{"formula": "6H-CSi", "case": "(101̄0) biaxial strain, ε = +0.5%", "xc": "r2SCAN+D4", "volume [Å³ per atom]": 10.3, "measured": "unstrained CSi (6-layer polytype, P63mc): volume 10.36 Å³/atom (diffraction)"}
{"formula": "PdSn₂", "sg": "Pnnm", "xc": "PBEsol", "energy of formation [eV per atom]": -0.40, "measured": "PdSn2 (I41/acd): formation enthalpy -150 kJ/mol (at 300 K, by direct drop calorimetry)"}